Simulation summary

DFT (LDA) gives Hf$_{3}$NbC$_{4}$ [No. 221] (at 16 GPa) a volume of 11.1 Å³ per atom.

DFT-PBE gives Cu3AsP2Cl2 [Fmm2] a density of states within about 0.2 eV of the Fermi level of 0.443 states/eV per atom.

DFT-HSE06 predicts that a 2D sheet of Ta$_{2}$W$_{2}$MoS$_{10}$ has a theoretical band gap of 0.00 eV.

DFT (LDA) predicts that InSbSe3 [R3m] has a hole mass (harmonic mean over directions) of 0.287 m_e.

DFT-PBE gives hexagonal lithium zinc antimonide [No. 186] (at 6 GPa) a hole mass (harmonic mean over directions) of 0.167 m_e.

DFT-PBEsol gives AlCu [No. 11] a volume of 13.5 Å³ per atom. As measured, AlCu (C2/m) has a volume of 14.03 Å³/atom (diffraction).

PBE+D3(BJ) predicts that BPS4 [I222] has a volume of 21.1 Å³ per atom. As measured, it has a volume of 22.15 Å³/atom (diffraction).

DFT-PBEsol predicts that Ni$_{2}$Ge (dinickel germanide) [No. 194] has a density of 9.216 g/cm³, a mean distance to the nearest neighbour of 2.364 Å, a lattice constant a of 3.973 Å, a lattice constant c of 5.009 Å and a mean distance from the Ge site to its 11 nearest neighbours of 2.506 Å. Experimentally, Ni2Ge (P63/mmc) has a = 3.95, c = 5.04 Å (NiAs type, composition may deviate from nominal).